DFT results

BaAlGeH in P3m1, pressure: 4 GPa by PBE+D3(BJ) => mean atomic volume 19.4 A^3/atom; vs measured: BaAlGeH (P3m1) at ambient pressure: volume 21.32 Å³/atom (300 K, diffraction)
α-Ca, pressure: 1.5 GPa by MEAM (force field) => mean atomic volume 40.5 A^3/atom; vs measured: Ca (Fm-3m) at ambient pressure: volume 43.93 Å³/atom (298 K, diffraction)
L10 NiCu in P4/mmm by PET-OMAD-S (machine-learned potential) => mean atomic volume 10.8 A^3/atom
MgSnO2 in R3m by r2SCAN => mean atomic volume 15.4 A^3/atom
AlGaP2 in P-4m2 by LDA => mean atomic volume 19.8 A^3/atom
half-Heusler ScNiBi in F-43m by PET-OMat-S (machine-learned potential) => mean atomic volume 20.3 A^3/atom
CsCl-type CoAl, +1.5% equibiaxial strain in (111) by LDA => mean atomic volume 11.1 A^3/atom
hcp Re in P63/mmc by LAK => mean atomic volume 15.0 A^3/atom; vs measured: volume 14.71 Å³/atom (diffraction)
Cs2PdC2 in P-3m1 by LDA => mean atomic volume 26.7 A^3/atom; vs measured: volume 29.02 Å³/atom (diffraction)
BaAlGe in I41md by PET-OMat-S (machine-learned potential) => mean atomic volume 28.5 A^3/atom
B2AlN3 in P3m1 by PET-OMAD-S (machine-learned potential) => mean atomic volume 7.4 A^3/atom
TiNb2Ru3 in P4/mmm by r2SCAN => mean atomic volume 15.3 A^3/atom
CaAuSb in P63/mmc by PBEsol => mean atomic volume 24.8 A^3/atom; vs measured: volume 23.85 Å³/atom (diffraction)
CsCl-type PdCa by PBEsol => mean atomic volume 20.9 A^3/atom
stannite Cu2ZnGeTe4 by PBEsol => mean atomic volume 26.6 A^3/atom
beta-PdCu by r2SCAN => mean atomic volume 13.2 A^3/atom; vs measured: volume 13.34 Å³/atom (diffraction)
fluorite-type LaH2 in Fm-3m, pressure: 2.5 GPa by r2SCAN => mean atomic volume 14.6 A^3/atom; vs measured: LaH2 (Fm-3m) at ambient pressure: volume 15.09 Å³/atom (diffraction)
Ta2TiC3 in P-3m1 by PBEsol => mean atomic volume 10.6 A^3/atom
SiC in P-6m2, -1% equibiaxial strain in (0001) by LDA => mean atomic volume 13.0 A^3/atom; vs measured: unstrained SiC (R3m): volume 10.35 Å³/atom (diffraction)
Sc2InN3 in P-3m1 by MACE-MPA-0 (machine-learned potential) => mean atomic volume 12.0 A^3/atom
LiGaSi in F-43m by AM05 => mean atomic volume 16.9 A^3/atom; vs measured: volume 18.83 Å³/atom (diffraction)
galena (PbS) in Fm-3m, +3.6% equibiaxial strain in (001) by r2SCAN => mean atomic volume 28.4 A^3/atom; vs measured: unstrained PbS (Fm-3m): volume 26.15 Å³/atom (diffraction)
ScPb3S4 in Pm-3m by PET-OMAD-S (machine-learned potential) => mean atomic volume 23.7 A^3/atom
cubic Li2S, -2.4% equibiaxial strain in (111) by PBEsol => mean atomic volume 14.5 A^3/atom; vs measured: unstrained Li2S (Fm-3m): volume 15.62 Å³/atom (diffraction)
cubic Laves phase SrPd2 in Fd-3m by PET-OMAD-S (machine-learned potential) => mean atomic volume 19.6 A^3/atom; vs measured: volume 19.77 Å³/atom (diffraction)
β-SrCN2, -1.6% equibiaxial strain in (0001) by PBEsol => mean atomic volume 16.6 A^3/atom; vs measured: unstrained SrCN2 (R-3m): volume 17.12 Å³/atom (293 K, diffraction)
fluorite-type LuH2 in Fm-3m by PET-OMAD-S (machine-learned potential) => mean atomic volume 10.2 A^3/atom; vs measured: volume 10.62 Å³/atom (diffraction)
zinc-blende ZnSe in F-43m, +1% equibiaxial strain in (001) by PET-OMat-S+D3(BJ) (machine-learned potential) => mean atomic volume 22.8 A^3/atom; vs measured: unstrained ZnSe (F-43m): volume 22.76 Å³/atom (diffraction)
TiAg in P4/nmm by PBE => mean atomic volume 17.2 A^3/atom; vs measured: TiAg (P4/mmm): volume 17.17 Å³/atom (diffraction)
ZrWN in P3m1 by MACE-MPA-0 (machine-learned potential) => mean atomic volume 13.8 A^3/atom
C in Fd-3m by PBE => mean atomic volume 5.7 A^3/atom; vs measured: volume 5.67 Å³/atom (323 K, diffraction)
B32 LiAl, pressure: 20 GPa by RPBE => mean atomic volume 12.7 A^3/atom